DFT-r2SCAN run on MnFe5Al6 in C2/m finished: atomic volume = 12.7 Å³/atom
r2SCAN+rVV10 run on Zn₇WSm₁₆Sb₃₂ in #121 finished: atomic volume = 26.8 Å³/atom
DFT-r2SCAN run on AuPd₁₆Se₃₁ in #1 finished: atomic volume = 20.7 Å³/atom
DFT-r2SCAN run on Ni₇Fe₂Gd₃ in #166 finished: atomic volume = 14.7 Å³/atom
DFT-r2SCAN run on AgPd₂Ba₆ in #162 finished: atomic volume = 47.1 Å³/atom
DFT-r2SCAN run on rhombohedral FeBiO₃ in #161 finished: atomic volume = 12.4 Å³/atom; vs measured: volume 12.46 Å³/atom (298 K, diffraction)
r2SCAN+rVV10 run on emplectite CuBiS₂ finished: atomic volume = 21.6 Å³/atom; vs measured: volume 21.85 Å³/atom (diffraction)
DFT-r2SCAN run on Hf₅SrN₇ in #63 finished: atomic volume = 12.8 Å³/atom
r2SCAN+rVV10 run on ZnBa₃Ge₂ in #14 finished: atomic volume = 37.3 Å³/atom
DFT-r2SCAN run on Sr3Ni2In3 in Cmcm, no spin finished: atomic volume = 26.9 Å³/atom
DFT-r2SCAN run on NiZr2S4 in Cm finished: atomic volume = 19.4 Å³/atom
DFT-r2SCAN run on Mg2Co2I in P63/mmc finished: atomic volume = 20.3 Å³/atom